Simulation summary

With r2SCAN, we obtain for LiNbN₂ in No. 166 a compression modulus of 147 GPa.
With r2SCAN, we obtain for antiperovskite Co₃InN a compression modulus of 214 GPa.
With r2SCAN, we obtain for ZnO2 in Pa-3 a compression modulus of 164 GPa. Experimentally, ZnO2 (Pa-3) has a bulk modulus of 174 GPa (nanostructure, compression to 36 GPa at room temperature).
With r2SCAN+U, we obtain for Cu₁₁V₆O₂₆ in No. 2 a compression modulus of 79 GPa.
With r2SCAN+U, we obtain for Rb16MnFe15F48 in Fmmm a compression modulus of 73 GPa.
With r2SCAN+U, we obtain for BaAg2O4 in I41/a a compression modulus of 97 GPa.
Calculations on CuIn2PSe2 in I-4m2 with r2SCAN yield a compression modulus of 63 GPa.
Calculations on W₃Re in No. 225 with PBEsol yield a compression modulus of 341 GPa.
With r2SCAN+rVV10, we obtain for CaCd2Sb2 in P-3m1 a compression modulus of 47 GPa.
Calculations on PtBrCl in No. 166 with r2SCAN+rVV10 yield a compression modulus of 17 GPa.
Calculations on BaCuTe₂ in No. 129 with r2SCAN yield a compression modulus of 38 GPa.
With r2SCAN+rVV10, we obtain for Pr₃CuSi₃ in No. 44 a compression modulus of 83 GPa.
Calculations on ZnIn₂SnO₆ in No. 73 with r2SCAN+rVV10 yield a compression modulus of 171 GPa.
With r2SCAN+rVV10, we obtain for ordered Hf₁.₅Zr₀.₅C in No. 166 a compression modulus of 142 GPa.
Calculations on Hf₅TaC₄ in No. 12 with LDA yield a compression modulus of 206 GPa.
Calculations on LaAuSb₂ in No. 129 with r2SCAN yield a compression modulus of 70 GPa.